crystal & symmetry & case & functional & remark & result & measured \\
\hline
Ti6MoCu & I4/mmm & - & SG4 & - & density of states within about 0.4 eV of the Fermi energy 1.287 states/eV per atom & - \\
Ta3Co4Ge4 & Immm & - & vdW-DF3-opt1 & - & density of states within about 0.4 eV of the Fermi energy 0.598 states/eV per atom & - \\
Ti2CrCoPt2Al2 & P-4m2 & - & PBEsol & - & density of states within about 0.4 eV of the Fermi energy 0.592 states/eV per atom; spin polarization near the Fermi level 11.69 %; maximum atom-resolved spin moment 1.076 μ_B & - \\
Au3Ag4Zn2In3 & P3m1 & - & PBEsol & - & density of states within about 0.4 eV of the Fermi energy 0.267 states/eV per atom & - \\
La6HfNbBi10 & P-31m & - & TM & - & density of states within about 0.4 eV of the Fermi energy 0.510 states/eV per atom & - \\
Cu2ZnGeSTe3 & Amm2 & at 6 gigapascals & LDA (VWN) & - & density of states within about 0.4 eV of the Fermi energy 0.296 states/eV per atom & - \\
TiTa2Mo & Fm-3m & - & LAK & - & density of states within about 0.4 eV of the Fermi energy 1.279 states/eV per atom & - \\
Nb5WC3N3 & P3m1 & biaxial ε_∥ = -2.25%, (10-10) plane & r²SCAN & - & density of states within about 0.4 eV of the Fermi energy 0.349 states/eV per atom; energy relative to the unstrained structure 25.78 meV per atom; average in-plane stress (σ_xx + σ_yy)/2 (tensile > 0) -17.08 GPa & - \\
CMn2 & C2/m & parallel spins & WC & - & density of states within about 0.4 eV of the Fermi energy 1.031 states/eV per atom; spin polarization near the Fermi level 40.50 %; maximum atom-resolved spin moment 1.761 μ_B & - \\
L10 PtFe & - & - & PBEsol & not the ground state & density of states within about 0.4 eV of the Fermi energy 1.185 states/eV per atom; maximum atom-resolved spin moment 2.819 μ_B & ordered moment 2.8 μB (for Fe, by neutron diffraction, on a bulk sample) \\
Sn3Ge7Si2 & Cm & -1% biaxial strain in the (010) plane & PBEsol & - & density of states within about 0.4 eV of the Fermi energy 0.123 states/eV per atom; energy relative to the unstrained structure 2.202 meV per atom; average in-plane stress (σ_xx + σ_yy)/2 (tensile > 0) -1.368 GPa & - \\
Ta8Nb3 & C2/m & at 3 GPa & WC & - & density of states within about 0.4 eV of the Fermi energy 1.345 states/eV per atom & - \\
V5Ge3 & P63/mcm & - & PBEsol & - & density of states within about 0.4 eV of the Fermi energy 0.975 states/eV per atom; spin polarization near the Fermi level 0.75 %; maximum atom-resolved spin moment 0.254 μ_B & - \\
Sr4Ir4Ga2SiGe & I4mm & - & TM & - & density of states within about 0.4 eV of the Fermi energy 0.488 states/eV per atom & - \\
TaAlW2Mo2 & I4/mmm & - & HSEsol & - & density of states within about 0.4 eV of the Fermi energy 0.709 states/eV per atom & - \\
ScAgIn2 & P4/mmm & P4/mmm order with 33% unlike pairs & PBEsol & - & density of states within about 0.4 eV of the Fermi energy 0.553 states/eV per atom & - \\